First-principles data

1. rock salt BaSe in No. 225, external pressure of 2 GPa: MS2 volume 35 Å³/atom; vs measured: BaSe (Fm-3m) at ambient pressure: volume = 35.94 Å³/atom (diffraction)
2. tetragonal Y2SbP in No. 123: PET-OMAD-S (machine-learned potential) volume 25 Å³/atom
3. hexagonal NbC in No. 194: GGA-PBE volume 11 Å³/atom; vs measured: NbC (Fm-3m): volume = 11.16 Å³/atom (diffraction)
4. L12 AlCu3: PET-OMAD-S (machine-learned potential) volume 12 Å³/atom